DFT results

Ti3O (P-31c, trigonal) by r²SCAN => elongation ratio of the Wulff shape 1, flatness of the Wulff polyhedron 1.08, weighted surface energy of the Wulff shape 2.09 J/m^2, formation energy ΔE_f for a 5 nm crystallite -1.297 eV per atom, sphericity of the equilibrium crystal shape 0.93
TiSn4O10 (P-1, triclinic) by r2SCANh => V/N 11.6 Å³ per atom
Cu2ZnSnO4 (P2/c, monoclinic) by HSE06 => calculated minimum vertical gap between the valence and conduction bands 1.95 eV, calculated energy gap including spin-orbit interaction 1.77 eV, calculated density 6.22 g/cc, formation energy with respect to competing phases 20 meV/atom
vacancy-ordered double perovskite Cs2TeCl6 (Fm-3m) by r²SCAN => V/N 32.8 Å³ per atom [experiment: volume 31.65 Å³/atom (diffraction)]
Ti2BO (Cmcm) by r²SCAN => bulk modulus 216 GPa
Na2GeHTe3O12F (Cm, monoclinic) by r²SCAN => calculated density 4.76 g/cc, cohesive energy 3.91 eV per atom
La2ZnO2Te2 (P-4m2) by the study of doping limits (r2SCAN, against HSE06's band edges) => p-type doping limit above the VBM 0.04 eV, n-type doping limit (E_CBM − E_F) 0.80 eV, lesser of the p-type doping limit above E_V and the n-type doping limit below E_C 0.04 eV
Ag3Sc2V3O12 (Ia-3d, cubic) by r²SCAN => calculated density 4.92 g/cc, formation energy with respect to competing phases 16 meV/atom, cohesive energy 5.61 eV per atom
CaMg15Ge16AsN31 (P1, triclinic) by r²SCAN => formation energy per atom -0.68 eV per atom
Sr19In2Sn19O40 (C2) by HSE06+D3 => V/N 19.7 Å³ per atom
PtGaSe3 (P-3m1, trigonal) by rev-vdW-DF2 => calculated density 7.13 g/cc, formation energy with respect to competing phases 37 meV/atom
chalcopyrite zinc silicon arsenide(110) by the study of adsorption in HSE06+D4 (starting from r2SCAN's structures) => E_ads(O) from HSE06+D4 0.20 eV, E_ads(S) from HSE06+D4 -0.31 eV, difference in adsorption energies ΔE_ads(O) − ΔE_ads(S) from D4-corrected HSE06 0.51 eV